DFT results

## BiBa<sub>4</sub>Sb (I4mm)
r²SCAN results
calculated electronic band gap: 0.00 eV

## K2TaNbO6 (Amm2)
PBE0@PBE results
calculated electronic band gap: 4.57 eV
experimental value: KTa0.5Nb0.5O3 (alloy): band gap = 3.6 eV

## β-gallium monosulfide (P6<sub>3</sub>/mmc), under biaxial strain of -1.5% in the (0001) plane
HSE06@PBE results
calculated electronic band gap: 2.40 eV
experimental value: unstrained GaS (P63/mmc): band gap = 2.5 eV

## WCaSr<sub>2</sub>O<sub>6</sub> (Pmmn)
GGA-PBE results
calculated electronic band gap: 2.93 eV
experimental value: WCaSr2O6 (double perovskite, P21/c): band gap = 3.51 eV (powder, optical gap quoted from earlier work)

## CsKCl2 (R-3m)
r²SCAN results
calculated electronic band gap: 5.54 eV

## Ga<sub>6</sub>CrLaNd (F-43m)
r²SCAN results
calculated electronic band gap: 0.00 eV

## BaSrSn2S6 (P-6m2)
vdW-DF results
calculated electronic band gap: 0.20 eV

## Zn<sub>5</sub>MgO<sub>6</sub> (R3)
HSE06@PBE results
calculated electronic band gap: 2.98 eV

## InGaSb2 (P3m1), +5.4% shear strain between [1-100] and [0001]
HSE06+D3(BJ) results
remark: doubtful: the step to a band edge, which was taken from another method's bands, may not hold here
calculated electronic band gap: 0.00 eV
experimental value: unstrained Ga0.5In0.5Sb (alloy, F-43m): band gap = 0.34 eV

## Cu<sub>2</sub>AuCl<sub>3</sub> (P3m1)
HSE03 results
calculated electronic band gap: 1.16 eV

## Pb<sub>2</sub>F<sub>2</sub>ClBr (P4mm)
HSE results
calculated electronic band gap: 4.08 eV

## γ-Zn<sub>8</sub>Au<sub>5</sub> (I-43m)
RPBE results
calculated electronic band gap: 0.00 eV

## GeSiO4 (Cmmm)
HSE results
calculated electronic band gap: 5.10 eV

## GeSnS<sub>2</sub>Se<sub>2</sub>, 2D slab
LDA results
calculated electronic band gap: 0.31 eV

## diiron arsenide (Fe<sub>2</sub>As) (P4/nmm), treated as non-magnetic
GGA-PBEsol results
calculated electronic band gap: 0.00 eV
experimental value: Fe2As (P4/nmm): band gap = 0 eV (metallic, no gap)

## Sn2SSe3 (P-3m1), +0.5% biaxial strain in the (0001) plane
PBE+D3 results
calculated electronic band gap: 0.56 eV

## RePb<sub>2</sub>NaO<sub>6</sub> (Fm-3m)
GGA-PBEsol results
calculated electronic band gap: 1.36 eV

## cubic sodium metatantalate (Pm-3m), (001) biaxial strain, ε<sub>∥</sub> = +3%, ε<sub>⊥</sub> = 0
HSE06@PBE results
calculated electronic band gap: 3.95 eV
experimental value: unstrained NaTaO3 (perovskite, Pnma): band gap = 4.0 eV (powder, solid-state synthesis at 850 °C)

## Cd<sub>2</sub>MgS<sub>3</sub> (P6<sub>3</sub>mc), under biaxial strain of +2% in the (10-10) plane
HSE06@PBE results
calculated electronic band gap: 2.39 eV

## CsRbSn2I6 (P4/mmm)
GGA-PBEsol results
remark: doubtful: the gap is so narrow that the bands may be crossed or inverted
calculated electronic band gap: 0.13 eV
experimental value: Cs0.5Rb0.5SnI3 (alloy, Pnma): band gap = 1.5 eV (film, photoluminescence peak)

## Pb<sub>3</sub>Si<sub>3</sub>N<sub>8</sub> (Pm)
GGA-PBE results
calculated electronic band gap: 0.00 eV

## AlGaSb<sub>2</sub> (P-4m2), +1% axial strain in the [110] direction
LDA results
calculated electronic band gap: 0.42 eV

## H<sub>2</sub>MnFeO<sub>4</sub> (Pmc2<sub>1</sub>), at 2 GPa
WC results
calculated electronic band gap: 0.00 eV

## ZrSnO<sub>3</sub> (Pm-3m), in the PbZrO<sub>3</sub> lattice
GGA-PBEsol results
calculated electronic band gap: 1.69 eV